Relaxed structures from a DFT study of Ti on Al's site in AlAs (F-43m)

They can include metastable forms and reference structures, such as a clean host or a free molecule. Learned potentials proposed many of the starting structures, and made any amorphous part.

A periodic cell (Al26As27Ti, charge +1), relaxed in r2SCAN:
54
Lattice="-8.5181 0 8.5181 0 8.5181 8.5181 -8.5181 8.5181 0" pbc="T T T"
Al -2.848 2.854 0.034
Al -5.643 5.652 0.025
Al -5.678 2.851 2.843
Al -0.029 2.858 2.85
Al -2.843 5.685 2.846
Al -2.864 0.038 2.864
Al -8.498 5.65 2.873
Al -5.66 8.504 2.857
As -4.256 4.265 4.259
As -7.102 7.106 4.264
As -9.935 9.945 4.268
Al -0.023 5.655 5.647
Al -5.653 0.038 5.653
Al -2.838 2.849 5.678
Al -8.489 2.853 5.67
Al -11.35 5.684 5.688
Al -5.674 5.683 5.671
Al -8.518 8.521 5.686
Al -2.854 8.503 5.666
Al -5.683 11.352 5.685
As -7.099 4.279 7.096
As -9.935 7.104 7.099
As -4.269 7.106 7.099
As -12.766 9.943 7.099
As -7.1 9.942 7.1
As -9.933 12.779 7.101
Al -5.667 2.858 8.483
Al -8.518 5.689 8.519
Al -2.872 5.653 8.49
Al -11.348 8.52 8.517
Al -5.686 8.521 8.519
Al -8.518 11.352 8.519
Ti -8.511 16.974 8.526
As -9.939 4.278 9.94
As -12.769 7.108 9.936
As -7.099 7.106 9.936
As -9.936 9.941 9.936
As -4.271 9.945 9.939
As -15.621 9.953 9.928
As -12.787 12.77 9.945
As -7.101 12.779 9.935
As -9.98 15.588 9.973
Al -5.688 5.684 11.349
Al -8.517 8.52 11.35
Al -11.353 11.352 11.352
As -9.936 7.108 12.771
As -7.099 9.943 12.767
As -12.775 9.953 12.779
As -15.608 12.77 12.77
As -9.947 12.767 12.789
As -12.777 15.61 12.776
As -9.924 9.942 15.634
As -12.765 12.767 15.609
As -15.577 15.59 15.579

A periodic cell (Al26As27Ti, charge -1, atomic moments summing to 1.5 μB), relaxed in r2SCAN with forces of up to 0.11 eV/Å left:
54
Lattice="-8.5181 0 8.5181 0 8.5181 8.5181 -8.5181 8.5181 0" pbc="T T T"
As -7.096 7.101 4.247
As -9.935 9.944 4.248
As -4.257 4.264 4.259
Al -5.681 5.686 5.679
Al -8.517 8.518 5.666
Al -11.358 11.347 5.676
As -7.097 4.265 7.095
As -9.937 7.104 7.097
As -4.249 7.1 7.094
As -12.786 9.945 7.101
As -7.095 9.936 7.097
As -9.941 12.77 7.095
Al -8.517 5.676 8.519
Al -11.368 8.517 8.519
Al -5.664 8.517 8.518
Al -14.194 11.368 8.538
Al -8.518 11.355 8.519
Al -11.356 14.187 8.533
Ti -8.517 17.022 8.52
As -9.94 4.264 9.941
As -12.785 7.101 9.942
As -7.097 7.105 9.939
As -9.94 9.935 9.941
As -4.248 9.945 9.938
As -12.773 12.781 9.938
As -7.093 12.77 9.942
As -15.574 9.999 9.98
As -9.983 15.566 9.982
Al -11.352 5.688 11.357
Al -14.199 8.546 11.354
Al -8.518 8.517 11.372
Al -5.676 11.347 11.362
Al -17.014 11.369 11.362
Al -11.362 11.357 11.363
Al -14.196 14.191 11.359
Al -8.534 14.187 11.355
Al -11.358 17.013 11.36
As -9.94 7.102 12.791
As -12.778 9.937 12.776
As -7.099 9.944 12.789
As -15.615 12.782 12.784
As -9.939 12.782 12.772
As -12.777 15.614 12.778
Al -11.356 8.547 14.2
Al -14.191 11.357 14.193
Al -8.539 11.368 14.193
Al -17.02 14.188 14.201
Al -11.358 14.191 14.196
Al -14.194 17.014 14.197
As -9.981 10 15.572
As -12.782 12.782 15.618
As -15.571 15.567 15.574
Al -11.359 11.367 17.016
Al -14.197 14.188 17.023

A periodic cell (Al26As27Ti, charge -3), relaxed in r2SCAN:
54
Lattice="-8.5181 0 8.5181 0 8.5181 8.5181 -8.5181 8.5181 0" pbc="T T T"
Al -2.865 5.678 2.814
Al -5.742 8.507 2.834
Al -8.515 11.343 2.848
As -4.266 4.251 4.254
As -7.117 7.067 4.256
As -9.941 9.927 4.26
Al -5.679 5.678 5.692
Al -8.516 8.497 5.675
Al -2.88 8.473 5.658
Al -11.372 11.329 5.679
Al -8.527 14.162 5.685
As -7.095 4.253 7.093
As -9.95 7.093 7.106
As -4.245 7.064 7.117
As -12.817 9.94 7.089
As -7.086 9.928 7.096
As -9.953 12.762 7.097
Al -8.511 5.662 8.518
Al -11.391 8.52 8.512
Al -5.659 8.498 8.523
Al -8.521 11.344 8.519
Al -2.871 11.361 8.514
Al -5.747 14.17 8.504
Al -14.225 11.343 8.56
Al -11.286 14.223 8.581
As -9.949 4.253 9.936
As -12.824 7.095 9.915
As -7.094 7.095 9.943
As -9.957 9.931 9.94
As -12.769 12.784 9.925
As -9.801 15.655 9.866
As -15.634 9.945 9.978
As -4.224 9.912 9.95
As -7.11 12.754 9.963
Al -8.57 14.197 11.337
Al -11.283 16.942 11.323
Al -8.523 8.514 11.361
Al -5.666 11.309 11.353
Al -11.375 11.353 11.37
Al -14.176 14.18 11.356
As -12.804 9.914 12.747
As -9.95 7.079 12.764
As -7.097 9.928 12.78
As -15.613 12.781 12.759
As -9.944 12.774 12.773
As -12.768 15.626 12.773
Al -14.191 11.354 14.181
Al -8.51 11.355 14.185
Al -11.362 14.172 14.189
Al -14.23 16.977 14.215
As -10.096 10.046 15.458
As -12.794 12.794 15.616
As -15.66 15.561 15.603
Ti -8.562 8.681 16.866

A periodic cell (Al26As27Ti, charge -3, atomic moments summing to 1.5 μB), relaxed in r2SCAN:
54
Lattice="-8.5181 0 8.5181 0 8.5181 8.5181 -8.5181 8.5181 0" pbc="T T T"
Al -5.702 8.52 2.83
As -4.258 4.257 4.26
As -7.095 7.097 4.258
As -9.928 9.944 4.26
Al -11.348 5.667 5.689
Al -5.685 5.679 5.69
Al -8.504 8.513 5.68
Al -11.353 11.335 5.688
As -7.094 4.259 7.092
As -9.931 7.11 7.112
As -4.243 7.094 7.099
As -12.79 9.941 7.109
As -7.083 9.949 7.09
As -9.933 12.772 7.098
Al -8.511 5.662 8.524
Al -11.36 8.514 8.533
Al -5.67 8.513 8.51
Al -8.511 11.345 8.523
Al -11.329 14.191 8.543
Al -5.713 14.202 8.501
Al -14.205 11.365 8.556
As -9.942 4.258 9.945
As -12.79 7.098 9.936
As -7.095 7.114 9.933
As -4.24 9.941 9.932
As -12.77 12.787 9.941
As -7.095 12.776 9.944
As -9.944 9.948 9.952
As -15.57 9.987 9.991
As -9.951 15.58 9.968
Al -11.351 5.68 11.347
Al -8.528 14.2 11.346
Al -5.682 5.668 11.351
Al -8.521 8.513 11.363
Al -5.681 11.333 11.352
Al -17.001 11.362 11.361
Al -11.359 11.357 11.377
Al -11.338 17.005 11.356
As -9.938 7.094 12.78
As -12.781 9.923 12.77
As -7.103 9.946 12.784
As -15.609 12.79 12.774
As -9.937 12.801 12.776
As -12.776 15.618 12.78
Al -11.344 8.514 14.196
Al -14.186 11.357 14.183
Al -8.542 11.369 14.188
Al -17.012 14.188 14.205
Al -14.213 17.005 14.207
As -10.016 10.017 15.533
As -12.789 12.8 15.617
As -15.607 15.582 15.587
Ti -8.543 8.562 17.014
Al -11.361 11.375 17.006

A periodic cell (Al26As27Ti, atomic moments summing to 0.8 μB), relaxed in r2SCAN with forces of up to 0.10 eV/Å left:
54
Lattice="-8.5181 0 8.5181 0 8.5181 8.5181 -8.5181 8.5181 0" pbc="T T T"
Al -5.684 2.851 2.842
Al -2.861 0.017 2.855
As -7.106 7.113 4.249
As -4.261 4.274 4.257
As -9.937 9.95 4.256
Al -5.661 0.016 5.658
Al -8.523 2.845 5.679
Al -2.839 2.85 5.673
Al -11.354 5.682 5.679
Al -5.687 5.692 5.669
Al -8.521 8.526 5.676
As -7.105 4.276 7.089
As -9.94 7.11 7.095
As -4.271 7.111 7.091
As -7.101 9.947 7.096
As -12.776 9.953 7.093
As -9.938 12.785 7.096
Al -11.36 2.854 8.523
Al -5.68 2.857 8.507
Al -14.164 5.658 8.522
Al -8.521 5.688 8.515
Al -2.875 5.66 8.504
Al -11.36 8.527 8.514
Al -5.681 8.527 8.519
Al -8.519 11.362 8.516
Ti -8.516 16.977 8.518
As -9.939 4.277 9.94
As -12.774 7.111 9.938
As -7.101 7.109 9.936
As -9.94 9.947 9.934
As -15.59 9.969 9.945
As -4.266 9.954 9.939
As -12.79 12.776 9.937
As -7.101 12.787 9.935
As -10.019 15.579 9.969
Al -8.521 2.849 11.353
Al -11.356 5.693 11.36
Al -5.687 5.682 11.352
Al -14.189 8.533 11.362
Al -8.519 8.526 11.355
Al -11.362 11.361 11.352
Al -8.524 14.195 11.362
As -9.936 7.113 12.779
As -7.103 9.95 12.776
As -12.779 9.954 12.774
As -15.619 12.78 12.774
As -9.941 12.778 12.776
As -12.779 15.614 12.774
Al -8.52 5.678 14.187
Al -11.371 8.532 14.187
Al -14.198 11.361 14.195
As -9.97 9.963 15.605
As -12.767 12.773 15.609
As -15.541 15.577 15.578

A periodic cell (Al63As64Ti, charge +1), relaxed in r2SCAN:
128
Lattice="-11.3574 0 11.3574 0 11.3574 11.3574 -11.3574 11.3574 0" pbc="T T T"
Al -2.857 2.857 0.024
Al -5.677 5.675 0.011
Al -8.491 8.491 0.023
Al -5.684 2.844 2.846
Al -8.513 5.674 2.845
Al -2.844 5.684 2.844
Al -5.673 8.513 2.844
Al -2.864 0.024 2.864
Al -0.023 2.858 2.857
Al -11.336 8.491 2.865
Al -8.498 11.337 2.859
As -4.259 4.262 4.259
As -7.098 7.1 4.259
As -9.939 9.939 4.267
As -12.775 12.776 4.268
Al -5.678 0.009 5.679
Al -8.512 2.844 5.674
Al -2.845 2.844 5.683
Al -11.347 5.674 5.68
Al -5.679 5.68 5.678
Al -0.01 5.675 5.678
Al -14.195 8.517 5.686
Al -8.514 8.513 5.683
Al -2.844 8.513 5.673
Al -5.678 11.345 5.679
Al -11.357 11.356 5.692
Al -8.519 14.192 5.682
As -7.098 4.262 7.097
As -9.939 7.101 7.1
As -4.26 7.1 7.097
As -12.778 9.938 7.101
As -7.102 9.937 7.101
As -15.615 12.778 7.099
As -9.937 12.779 7.101
As -12.779 15.615 7.1
Al -8.493 0.024 8.493
Al -5.674 2.844 8.511
Al -11.335 2.856 8.501
Al -14.194 5.679 8.521
Al -8.513 5.684 8.512
Al -2.845 5.674 8.512
Al -17.028 8.517 8.52
Al -11.356 8.52 8.521
Al -5.684 8.512 8.513
Al -0.022 8.492 8.492
Al -2.858 11.336 8.5
Al -14.195 11.359 8.52
Al -8.521 11.355 8.52
Al -11.36 14.194 8.519
Al -5.681 14.192 8.52
Al -8.518 17.026 8.519
As -9.939 4.269 9.938
As -12.778 7.101 9.936
As -7.101 7.101 9.938
As -15.613 9.937 9.936
As -9.939 9.939 9.938
As -4.268 9.94 9.938
As -18.446 12.776 9.939
As -12.777 12.777 9.938
As -7.102 12.779 9.936
As -15.614 15.614 9.935
As -9.937 15.613 9.936
As -12.775 18.447 9.938
Al -8.5 2.858 11.332
Al -5.679 5.675 11.345
Al -2.866 8.492 11.333
Al -11.357 5.692 11.357
Al -14.194 8.52 11.359
Al -8.521 8.52 11.356
Al -17.022 11.356 11.358
Al -11.357 11.358 11.357
Al -5.693 11.356 11.357
Al -14.195 14.194 11.355
Al -8.52 14.194 11.36
Al -11.357 17.02 11.358
Ti -11.354 22.688 11.361
As -12.776 4.269 12.776
As -15.614 7.101 12.776
As -9.937 7.101 12.778
As -18.447 9.94 12.776
As -12.776 9.94 12.776
As -7.101 9.938 12.778
As -21.294 12.783 12.777
As -15.613 12.779 12.778
As -9.938 12.777 12.776
As -4.269 12.776 12.776
As -18.454 15.617 12.779
As -12.778 15.613 12.778
As -7.101 15.614 12.779
As -15.622 18.449 12.782
As -9.939 18.447 12.776
As -12.798 21.278 12.795
Al -8.521 5.68 14.194
Al -11.359 8.52 14.194
Al -5.687 8.517 14.195
Al -14.194 11.355 14.194
Al -8.52 11.359 14.194
Al -17.032 14.193 14.195
Al -11.355 14.194 14.195
Al -14.196 17.026 14.196
As -12.776 7.101 15.614
As -15.613 9.938 15.613
As -9.937 9.937 15.613
As -18.453 12.779 15.618
As -12.778 12.779 15.613
As -7.1 12.777 15.615
As -21.292 15.617 15.618
As -15.618 15.614 15.618
As -9.936 15.614 15.614
As -12.782 18.449 15.622
As -18.457 18.453 15.615
As -15.621 21.288 15.62
Al -8.52 8.517 17.028
Al -11.358 11.356 17.022
Al -14.195 14.192 17.033
Al -17.036 17.034 17.036
As -12.776 9.94 18.447
As -9.94 12.776 18.446
As -15.618 12.778 18.454
As -18.454 15.614 18.454
As -12.779 15.616 18.455
As -21.289 18.449 18.45
As -15.616 18.452 18.456
As -18.451 21.288 18.451
As -12.775 12.777 21.299
As -15.617 15.616 21.294
As -18.45 18.449 21.29
As -21.275 21.278 21.275

A periodic cell (Al63As64Ti, charge -1, atomic moments summing to 1.5 μB), relaxed in r2SCAN:
128
Lattice="-11.3574 0 11.3574 0 11.3574 11.3574 -11.3574 11.3574 0" pbc="T T T"
As -4.259 4.261 4.258
As -7.1 7.101 4.258
As -9.939 9.938 4.25
As -12.78 12.78 4.25
Al -5.679 5.681 5.678
Al -8.524 8.525 5.673
Al -11.359 11.359 5.665
Al -14.193 14.192 5.674
As -7.099 4.261 7.099
As -9.937 7.099 7.095
As -4.258 7.101 7.099
As -12.777 9.942 7.095
As -7.096 9.939 7.095
As -15.62 12.78 7.095
As -9.94 12.777 7.095
As -12.778 15.619 7.095
Al -14.198 5.678 8.517
Al -8.523 5.677 8.522
Al -11.359 8.518 8.514
Al -5.674 8.525 8.523
Al -14.2 11.357 8.514
Al -8.515 11.359 8.514
Al -17.041 14.192 8.522
Al -11.357 14.198 8.515
Al -14.192 17.038 8.522
As -9.936 4.257 9.936
As -12.775 7.101 9.939
As -7.096 7.099 9.936
As -15.619 9.942 9.938
As -9.937 9.939 9.936
As -4.251 9.937 9.939
As -18.464 12.78 9.935
As -12.778 12.778 9.936
As -7.096 12.776 9.939
As -15.62 15.619 9.937
As -9.939 15.618 9.939
As -12.779 18.462 9.936
Ti -11.359 0.009 11.356
Al -11.357 5.669 11.358
Al -14.2 8.518 11.356
Al -8.515 8.518 11.358
Al -17.049 11.358 11.356
Al -11.357 11.358 11.357
Al -5.665 11.358 11.358
Al -19.869 14.204 11.379
Al -14.2 14.198 11.358
Al -8.515 14.198 11.357
Al -17.037 17.037 11.362
Al -11.358 17.046 11.357
Al -14.201 19.867 11.382
As -12.779 4.257 12.779
As -15.619 7.099 12.778
As -9.94 7.101 12.775
As -18.464 9.938 12.776
As -12.778 9.939 12.778
As -7.096 9.942 12.776
As -21.244 12.832 12.829
As -15.619 12.777 12.775
As -9.937 12.778 12.778
As -4.251 12.78 12.78
As -18.445 15.631 12.777
As -12.776 15.618 12.776
As -7.095 15.619 12.778
As -15.63 18.444 12.778
As -9.937 18.461 12.778
As -12.821 21.247 12.821
Al -14.192 5.678 14.193
Al -8.517 5.679 14.198
Al -17.041 8.525 14.191
Al -11.356 8.518 14.201
Al -19.87 11.381 14.202
Al -14.2 11.359 14.2
Al -8.514 11.357 14.201
Al -22.693 14.204 14.204
Al -17.039 14.199 14.197
Al -11.358 14.198 14.2
Al -5.674 14.192 14.193
Al -14.199 17.037 14.198
Al -8.523 17.038 14.192
Al -17.035 19.874 14.198
Al -11.382 19.867 14.201
Al -14.2 22.689 14.2
As -12.778 7.099 15.619
As -15.62 9.939 15.62
As -9.939 9.942 15.619
As -18.445 12.78 15.627
As -12.775 12.776 15.619
As -7.096 12.78 15.62
As -21.295 15.631 15.628
As -15.617 15.616 15.616
As -9.937 15.619 15.619
As -12.779 18.444 15.629
As -18.456 18.457 15.616
As -15.629 21.296 15.628
Al -14.191 8.525 17.041
Al -17.036 11.366 17.036
Al -19.875 14.199 17.033
Al -14.198 14.198 17.039
Al -8.522 14.192 17.041
Al -22.71 17.037 17.036
Al -17.036 17.036 17.036
Al -11.363 17.037 17.036
Al -19.874 19.874 17.038
Al -14.198 19.874 17.034
Al -17.036 22.709 17.036
Al -11.356 11.358 17.05
As -15.628 12.78 18.445
As -12.778 15.631 18.445
As -21.294 18.444 18.443
As -18.444 21.296 18.444
As -12.776 9.938 18.464
As -9.935 12.78 18.464
As -18.456 15.616 18.456
As -15.616 18.457 18.456
Al -14.203 11.38 19.87
Al -17.033 14.198 19.875
Al -11.378 14.205 19.869
Al -19.874 17.037 19.874
Al -22.69 19.867 19.872
Al -17.038 19.874 19.874
Al -19.872 22.689 19.873
As -12.831 12.834 21.241
As -15.628 15.631 21.295
As -18.443 18.444 21.294
As -21.251 21.247 21.252
Al -14.204 14.204 22.694
Al -17.036 17.037 22.71
Al -19.871 19.867 22.69

A periodic cell (Al63As64Ti, atomic moments summing to 0.8 μB), relaxed in r2SCAN:
128
Lattice="-11.3574 0 11.3574 0 11.3574 11.3574 -11.3574 11.3574 0" pbc="T T T"
Al -2.853 2.856 0.001
Al -5.676 5.675 0.004
Al -5.678 2.836 2.842
Al -8.515 5.673 2.842
Al -2.841 5.685 2.844
Al -5.679 8.521 2.841
As -4.259 4.261 4.259
As -7.099 7.101 4.259
As -9.942 9.939 4.253
As -12.776 12.778 4.255
Al -5.678 -0.002 5.679
Al -8.517 2.836 5.681
Al -2.841 2.836 5.676
Al -5.679 5.68 5.678
Al -14.195 8.515 5.68
Al -8.519 8.522 5.675
Al -2.839 8.521 5.682
Al -11.358 11.357 5.677
Al -5.679 11.355 5.679
Al -8.519 14.194 5.677
Al -11.358 17.033 5.679
As -7.099 4.261 7.098
As -9.94 7.102 7.093
As -4.26 7.1 7.098
As -12.777 9.938 7.097
As -7.101 9.939 7.097
As -15.617 12.776 7.096
As -9.94 12.779 7.097
As -12.78 15.615 7.094
Al -5.68 2.836 8.515
Al -11.36 2.853 8.508
Al -14.196 5.678 8.519
Al -8.517 5.686 8.514
Al -2.843 5.673 8.514
Al -17.031 8.514 8.519
Al -11.357 8.518 8.517
Al -5.679 8.521 8.516
Al -19.868 11.357 8.513
Al -14.196 11.358 8.517
Al -8.52 11.358 8.517
Al -2.84 11.36 8.519
Al -11.359 14.198 8.516
Al -5.678 14.195 8.52
Al -8.515 17.028 8.517
Al -11.354 19.854 8.502
As -9.935 4.266 9.932
As -12.776 7.099 9.938
As -7.098 7.102 9.936
As -15.614 9.938 9.937
As -9.939 9.939 9.937
As -4.261 9.94 9.94
As -18.455 12.777 9.939
As -12.777 12.779 9.936
As -7.101 12.779 9.938
As -15.62 15.614 9.935
As -9.939 15.616 9.938
As -12.781 18.449 9.934
Al -8.504 2.858 11.355
Al -11.358 5.677 11.357
Al -5.681 5.675 11.352
Al -14.195 8.517 11.358
Al -8.52 8.517 11.357
Al -2.864 8.492 11.357
Al -17.032 11.357 11.357
Al -11.358 11.358 11.357
Al -5.683 11.357 11.358
Al -14.197 14.197 11.356
Al -8.519 14.197 11.359
Al -11.357 17.035 11.357
Al -8.493 19.848 11.357
Ti -11.355 22.688 11.359
As -12.781 4.266 12.782
As -15.618 7.102 12.778
As -9.94 7.099 12.776
As -18.455 9.939 12.774
As -12.776 9.939 12.777
As -7.101 9.938 12.777
As -21.277 12.825 12.788
As -15.615 12.779 12.776
As -9.938 12.778 12.778
As -4.26 12.777 12.775
As -18.449 15.626 12.777
As -12.777 15.616 12.776
As -7.095 15.614 12.779
As -15.631 18.44 12.78
As -9.934 18.45 12.781
As -12.816 21.24 12.805
Al -11.356 2.855 14.207
Al -8.519 5.679 14.195
Al -11.358 8.518 14.198
Al -5.683 8.514 14.195
Al -19.875 11.361 14.195
Al -14.195 11.358 14.197
Al -8.519 11.357 14.198
Al -2.847 11.357 14.202
Al -17.037 14.195 14.194
Al -11.357 14.197 14.198
Al -14.2 17.028 14.197
Al -11.362 19.853 14.212
As -12.776 7.102 15.622
As -15.615 9.939 15.617
As -9.938 9.938 15.617
As -18.454 12.775 15.616
As -12.776 12.778 15.617
As -7.098 12.776 15.618
As -21.294 15.624 15.622
As -15.619 15.611 15.618
As -9.936 15.615 15.62
As -12.782 18.442 15.624
As -18.457 18.455 15.617
As -15.62 21.291 15.618
Al -8.52 8.515 17.035
Al -11.357 11.357 17.037
Al -14.196 14.194 17.038
Al -17.036 17.034 17.036
Al -11.358 17.033 17.036
As -12.779 15.623 18.45
As -21.291 18.442 18.448
As -12.773 9.939 18.46
As -15.618 12.775 18.456
As -9.94 12.778 18.459
As -18.454 15.611 18.453
As -15.615 18.454 18.455
As -18.452 21.291 18.453
As -12.795 12.821 21.284
As -15.624 15.625 21.295
As -18.441 18.439 21.291
As -21.256 21.239 21.267

A periodic cell (Al26As27Ti, charge +1), relaxed in HSE06:
54
Lattice="-8.5181 0 8.5181 0 8.5181 8.5181 -8.5181 8.5181 0" pbc="T T T"
Al -2.842 2.85 0.028
Al -5.651 5.657 0.029
Al -5.676 2.847 2.842
Al -0.027 2.853 2.847
Al -2.84 5.682 2.842
Al -5.67 8.512 2.847
Al -2.865 0.044 2.864
Al -8.494 5.658 2.866
As -4.261 4.27 4.26
As -7.096 7.11 4.261
As -9.931 9.942 4.27
Al -5.654 0.045 5.654
Al -8.496 2.848 5.677
Al -2.84 2.847 5.674
Al -11.348 5.679 5.688
Al -5.679 5.683 5.677
Al -0.027 5.658 5.652
Al -8.515 8.518 5.688
Al -2.843 8.513 5.674
Al -5.681 11.351 5.683
As -7.102 4.273 7.098
As -9.938 7.105 7.099
As -4.265 7.111 7.094
As -12.763 9.945 7.102
As -7.098 9.942 7.098
As -9.935 12.774 7.101
Al -5.671 2.853 8.487
Al -8.517 5.691 8.516
Al -2.868 5.659 8.487
Al -11.348 8.519 8.521
Al -5.688 8.518 8.517
Al -8.516 11.35 8.519
Ti -8.508 16.962 8.527
As -9.934 4.276 9.935
As -12.772 7.109 9.941
As -7.1 7.104 9.938
As -15.636 9.945 9.915
As -9.937 9.944 9.937
As -4.271 9.945 9.931
As -12.781 12.77 9.94
As -7.101 12.776 9.937
As -9.977 15.601 9.969
Al -5.686 5.682 11.349
Al -8.519 8.52 11.349
Al -11.354 11.35 11.355
As -9.939 7.11 12.773
As -12.777 9.943 12.779
As -7.105 9.946 12.767
As -15.612 12.773 12.772
As -9.94 12.77 12.782
As -12.776 15.611 12.779
As -12.771 12.771 15.615
As -15.58 15.6 15.581
As -9.909 9.93 15.651

A periodic cell (Al26As27Ti, net moment 1 μB), relaxed in HSE06:
54
Lattice="-8.5181 0 8.5181 0 8.5181 8.5181 -8.5181 8.5181 0" pbc="T T T"
Al -5.684 2.851 2.842
Al -2.861 0.017 2.855
As -7.106 7.113 4.249
As -4.261 4.274 4.257
As -9.937 9.95 4.256
Al -5.661 0.016 5.658
Al -8.523 2.845 5.679
Al -2.839 2.85 5.673
Al -11.354 5.682 5.679
Al -5.687 5.692 5.669
Al -8.521 8.526 5.676
As -7.105 4.276 7.089
As -9.94 7.11 7.095
As -4.271 7.111 7.091
As -7.101 9.947 7.096
As -12.776 9.953 7.093
As -9.938 12.785 7.096
Al -11.36 2.854 8.523
Al -5.68 2.857 8.507
Al -14.164 5.658 8.522
Al -8.521 5.688 8.515
Al -2.875 5.66 8.504
Al -11.36 8.527 8.514
Al -5.681 8.527 8.519
Al -8.519 11.362 8.516
Ti -8.516 16.977 8.518
As -9.939 4.277 9.94
As -12.774 7.111 9.938
As -7.101 7.109 9.936
As -9.94 9.947 9.934
As -15.59 9.969 9.945
As -4.266 9.954 9.939
As -12.79 12.776 9.937
As -7.101 12.787 9.935
As -10.019 15.579 9.969
Al -8.521 2.849 11.353
Al -11.356 5.693 11.36
Al -5.687 5.682 11.352
Al -14.189 8.533 11.362
Al -8.519 8.526 11.355
Al -11.362 11.361 11.352
Al -8.524 14.195 11.362
As -9.936 7.113 12.779
As -7.103 9.95 12.776
As -12.779 9.954 12.774
As -15.619 12.78 12.774
As -9.941 12.778 12.776
As -12.779 15.614 12.774
Al -8.52 5.678 14.187
Al -11.371 8.532 14.187
Al -14.198 11.361 14.195
As -9.97 9.963 15.605
As -12.767 12.773 15.609
As -15.541 15.577 15.578

A periodic cell (Al26As27Ti, charge -1, net moment 2 μB), relaxed in HSE06:
54
Lattice="-8.5181 0 8.5181 0 8.5181 8.5181 -8.5181 8.5181 0" pbc="T T T"
As -7.099 7.101 4.244
As -4.259 4.26 4.26
As -9.943 9.941 4.252
Al -5.679 5.691 5.679
Al -8.519 8.516 5.667
Al -11.35 11.356 5.685
As -7.093 4.265 7.093
As -9.941 7.102 7.096
As -4.247 7.101 7.1
As -12.784 9.941 7.092
As -7.097 9.937 7.097
As -9.935 12.79 7.101
Al -8.517 5.675 8.518
Al -11.368 8.518 8.517
Al -5.668 8.517 8.521
Al -14.2 11.354 8.535
Al -8.516 11.362 8.519
Al -11.36 14.189 8.546
Ti -8.517 17.027 8.52
As -9.941 4.266 9.944
As -12.79 7.101 9.937
As -7.095 7.1 9.942
As -9.938 9.938 9.94
As -4.251 9.94 9.944
As -12.788 12.773 9.932
As -7.1 12.791 9.937
As -15.568 9.994 9.985
As -9.979 15.565 9.979
Al -11.357 5.69 11.358
Al -8.514 8.518 11.37
Al -14.194 8.55 11.359
Al -17.018 11.355 11.354
Al -11.361 11.363 11.361
Al -5.684 11.356 11.351
Al -14.189 14.194 11.366
Al -8.549 14.188 11.362
Al -11.349 17.009 11.351
As -9.935 7.1 12.79
As -12.775 9.945 12.779
As -7.091 9.942 12.786
As -15.622 12.773 12.767
As -9.934 12.77 12.788
As -12.776 15.637 12.778
Al -11.357 8.547 14.197
Al -14.193 11.364 14.194
Al -8.536 11.355 14.202
Al -17.006 14.19 14.195
Al -11.363 14.194 14.19
Al -14.203 17.009 14.205
As -9.988 9.995 15.568
As -12.764 12.771 15.621
As -15.574 15.565 15.577
Al -11.351 11.355 17.021
Al -14.191 14.187 17.007

A periodic cell (Al26As27Ti, charge -3), relaxed in HSE06:
54
Lattice="-8.5181 0 8.5181 0 8.5181 8.5181 -8.5181 8.5181 0" pbc="T T T"
Al -2.845 5.672 2.826
Al -5.734 8.516 2.814
As -7.114 7.096 4.245
As -4.268 4.241 4.257
As -9.937 9.918 4.257
Al -11.355 5.661 5.694
Al -5.7 5.683 5.679
Al -8.512 8.499 5.687
Al -2.848 8.514 5.672
Al -11.345 11.326 5.684
Al -5.699 11.355 5.657
Al -8.521 14.164 5.685
As -7.093 4.263 7.081
As -9.943 7.097 7.12
As -4.25 7.084 7.1
As -12.794 9.936 7.1
As -7.094 9.944 7.084
As -9.947 12.765 7.107
Al -5.71 2.839 8.547
Al -8.518 5.649 8.523
Al -11.365 8.507 8.527
Al -5.692 8.503 8.503
Al -8.521 11.334 8.52
Al -5.727 14.171 8.498
Al -11.326 14.193 8.554
As -12.807 7.085 9.924
As -7.109 7.11 9.926
As -4.245 9.914 9.928
As -15.601 9.97 9.95
As -12.79 12.784 9.93
As -7.115 12.77 9.936
As -9.921 15.604 9.925
As -9.955 4.247 9.95
As -9.959 9.943 9.954
Al -5.701 5.667 11.344
Al -5.694 11.325 11.333
Al -8.552 14.199 11.334
Al -11.326 16.973 11.342
Al -8.532 8.505 11.358
Al -17.014 11.333 11.353
Al -11.368 11.358 11.367
As -9.952 7.087 12.784
As -12.803 9.918 12.751
As -7.108 9.943 12.77
As -15.633 12.788 12.751
As -9.95 12.8 12.777
As -12.786 15.616 12.777
Al -5.706 8.494 14.198
Al -8.538 11.375 14.181
As -10.006 10.007 15.518
As -12.789 12.775 15.618
As -15.596 15.555 15.562
Ti -8.514 8.543 16.945
Al -11.353 11.347 17.008

A periodic cell (Al26As27Ti, charge -3, net moment 2 μB), relaxed in HSE06:
54
Lattice="-8.5181 0 8.5181 0 8.5181 8.5181 -8.5181 8.5181 0" pbc="T T T"
Al -5.698 8.528 2.831
As -4.257 4.252 4.261
As -7.099 7.104 4.25
As -9.928 9.94 4.259
Al -11.348 5.67 5.691
Al -5.689 5.682 5.683
Al -8.502 8.512 5.684
Al -11.339 11.339 5.695
As -7.089 4.265 7.09
As -9.931 7.111 7.111
As -4.247 7.097 7.099
As -12.784 9.94 7.107
As -7.081 9.957 7.087
As -9.93 12.783 7.109
Al -8.512 5.662 8.523
Al -11.353 8.512 8.534
Al -5.68 8.511 8.509
Al -8.511 11.342 8.523
Al -11.336 14.191 8.542
Al -5.702 14.196 8.496
Al -14.213 11.357 8.551
As -9.943 4.264 9.95
As -12.791 7.101 9.936
As -7.097 7.113 9.933
As -4.249 9.942 9.932
As -12.78 12.785 9.928
As -7.101 12.79 9.932
As -15.568 9.992 9.992
As -9.947 9.955 9.954
As -9.969 15.565 9.982
Al -5.684 5.67 11.35
Al -5.695 11.341 11.344
Al -11.338 17.01 11.349
Al -11.351 5.682 11.351
Al -8.523 8.512 11.358
Al -17.004 11.356 11.351
Al -11.36 11.363 11.373
Al -8.532 14.192 11.351
As -9.936 7.099 12.784
As -12.78 9.93 12.774
As -7.102 9.944 12.783
As -15.624 12.794 12.762
As -9.932 12.793 12.79
As -12.775 15.634 12.779
Al -11.346 8.524 14.197
Al -14.196 11.364 14.179
Al -8.543 11.361 14.202
Al -17.016 14.187 14.204
Al -14.214 17.009 14.209
As -10.004 10.005 15.546
As -12.777 12.787 15.623
As -15.588 15.567 15.573
Ti -8.529 8.529 17.028
Al -11.345 11.363 17.008
